Formula, Space group, System, Functional, Remark, Result, measured
B2 NbRu, No. 221, -, optB88-vdW, doubtful: the cell is unstable against strain in DFT, elastic constant C11 145.4 GPa; elastic constant C12 283.1 GPa; elastic constant C44 64.96 GPa, -
MnCo3P4O16, No. 6, -, r²SCAN, -, magnetic moment 0.17 μB/atom, -
BiVO4, Cmmm, -, r²SCAN, -, "crystallographic density Dx 7.015 g/cm3; avg. NN distance rNN 1.944 Å; lattice constant a 6.978 Å; length of lattice vector b 7.060 Å; unit cell dimension c 3.113 Å; ⟨dNN⟩ (V site, 6-fold coordination) 1.919 Å", "BiVO4 (pucherite, Pbcn): density 6.57 g/cm³"
zinc selenide (ZnSe), No. 156, constrained to the ZnS lattice, r²SCAN, -, "avg. NN distance rNN 2.333 Å; ⟨dNN⟩ (Se site, 4-fold coordination) 2.333 Å", -
SnZnO2, P-4m2, -, r²SCAN, -, volume per atom 15.0 Å³/atom, -
γ-triphosphorus pentanitride, -, -3.6% axial strain in the [001] direction, PBEsol, -, static k value 10.7, "P3N5 (amorphous): static permittivity 4.4 (film, 298 K, plasma-deposited, independent of frequency)"
CoPd, P4/mmm, "+2% biaxial strain in the (001) plane, other dimensions held", PBEsol, -, avg. NN distance rNN 2.645 Å; shortest bond length from Pd to its first coordination sphere 2.645 Å; longest Pd–neighbour distance in the first coordination sphere 2.682 Å, -
Sr2RuBiO6, Fm-3m, -, AM05, not the ground state, largest single-site spin moment (m_max) 1.506 μ_B, -
ε-ditungsten carbide, -, -, r²SCAN, doubtful: it includes the strain energy of another functional's geometry, formation enthalpy 0.00 eV/atom, W2C (P-3m1): formation enthalpy -26.4 kJ/mol (298 K)
Na3LiI4, R-3m, -, PET-MAD-S 1.6 (machine-learned potential), -, volume per atom 31.5 Å³/atom, -
PbSrZr2O6, No. 123, -, r²SCAN, doubtful, average electron effective mass 0.83 mₑ, -
copper (Cu), -, -, r²SCAN, -, volume per atom 11.5 Å³/atom, volume 11.81 Å³/atom (diffraction)
PtNi3Cu2Al4, No. 156, -, PET-OMat-S (machine-learned potential), -, volume per atom 14.0 Å³/atom, -
LuZrPtAu3, Cm, at 16 GPa, PBE+rVV10L, -, calculated band gap 0.00 eV, -
WReSSe3, No. 156, at 2 gigapascals, r2SCAN+rVV10, -, magnetic moment 0.13 μB/atom, -
FeSi-type ruthenium monosilicide, No. 198, -, PW91, -, calculated Eg^dir 0.331 eV, band gap 0.26 eV (electrical transport)
InWO3, Pm-3m, -, PBE+rVV10L, -, volume per atom 12.8 Å³/atom, -
rhombohedral potassium niobate, -, -1.6% axial strain in the [11-20] direction, PBE, -, volume per atom 13.4 Å³/atom, unstrained KNbO3 (P4mm): volume 12.98 Å³/atom (diffraction)
CSi7, Amm2, -, PET-OMat-S (machine-learned potential), -, formation enthalpy 0.19 eV/atom, -
GeBi2Sb2Te7, No. 164, -3.6% biaxial strain parallel to (0001), LDA, -, volume per atom 29.6 Å³/atom, -
strontium stannate (SrSnO3), No. 221, constrained to the SrTiO3 lattice, LDA, -, B0 307 GPa, -
ordered RuGe0.25Si0.75, No. 146, -, SevenNet-l3i5 (machine-learned potential), -, lowest optical phonon frequency at Γ (imaginary shown as negative) 109.9 cm⁻¹, -
wurtzite ZnS, P63mc, "+1.5% biaxial strain in the (10-10) plane, other dimensions held", HSE06@PBE, -, calculated band gap 3.25 eV, "unstrained ZnS (2H, P63mc): band gap 3.91 eV (2 K, gap at Gamma)"
Pt7Li, No. 225, constrained to the Pt7Cu lattice, GFN1-xTB (tight binding), -, G_VRH 16.67 GPa; Hill Young's modulus EH 47.97 GPa; elastic constant C11 165.0 GPa; elastic constant C12 114.5 GPa; elastic constant C44 12.54 GPa; polycrystalline Poisson's ratio ν (Hill average) 0.439, -
ordered Sn0.5Ge0.5Hf0.5Zr0.5O3, No. 160, -, PBE, -, calculated band gap 3.20 eV, -
Ga6AsSb5, No. 8, -, PBEsol, -, formation enthalpy -0.14 eV/atom, -
HfVS4, -, freestanding sheet, PBE, -, density of electronic states g(E) within roughly 0.2 eV on either side of the Fermi level 0.444 states/eV per atom; degree of spin polarisation around EF 86.64 %; largest single-site spin moment (m_max) 1.015 μ_B, -
Co6PtNi, No. 187, -1% axial strain in the [11-20] direction, BLYP, -, density of electronic states g(E) within roughly 0.2 eV on either side of the Fermi level 0.691 states/eV per atom; degree of spin polarisation around EF -53.07 %; largest single-site spin moment (m_max) 1.649 μ_B, -
normal spinel magnesium orthostannate, -, -, PBE, -, "crystallographic density Dx 4.721 g/cm3; avg. NN distance rNN 2.025 Å; lattice constant a 8.666 Å; ⟨dNN⟩ (Sn site, 4-fold coordination) 1.995 Å", "density 4.864 g/cm³ (spinel, X-ray density), a = 8.58 Å (spinel)"
cadmium metaarsenate (CdAs2O6), No. 162, -, PBE, -, lowest optical phonon frequency at Γ (imaginary shown as negative) 122.4 cm⁻¹, -
Fe2PtPd, No. 123, "(100) in-plane biaxial strain of -3%, no out-of-plane cell relaxation", PBEsol, -, density of electronic states g(E) within roughly 0.2 eV on either side of the Fermi level 0.595 states/eV per atom; average vF 4.396 10⁵ m/s; degree of spin polarisation around EF -41.46 %; largest single-site spin moment (m_max) 2.834 μ_B; energy relative to the unstrained structure 42.14 meV per atom; average in-plane stress (σxx + σyy)/2 (tensile > 0) -17.42 GPa, -
SrMgTe4, P21/c, -, PBE0@PBE, -, calculated band gap 2.70 eV, -